First-principles data

YbAgBi (space group P63mc) by r2SCAN+rVV10 -> computed band gap with spin-orbit coupling 0.00 eV
TaCuGe2 (space group P4/nmm) by r²SCAN -> computed band gap with spin-orbit coupling 0.00 eV
FeCoPt2 (space group Pmm2) by r²SCAN -> computed band gap with spin-orbit coupling 0.00 eV
YScAu (space group P-62m) by r²SCAN -> computed band gap with spin-orbit coupling 0.00 eV
ThPS (space group P4/nmm) by HSE06 -> computed band gap with spin-orbit coupling 0.00 eV; vs observed: band gap 0 eV (metallic, no gap)
Sr2MnPt3Sn4 (space group P-4m2) by r²SCAN -> computed band gap with spin-orbit coupling 0.00 eV
AgSnBi (space group R-3m) by r2SCAN+rVV10 -> computed band gap with spin-orbit coupling 0.00 eV
BaTeSe (space group Amm2) by HSE06 -> computed band gap with spin-orbit coupling 0.00 eV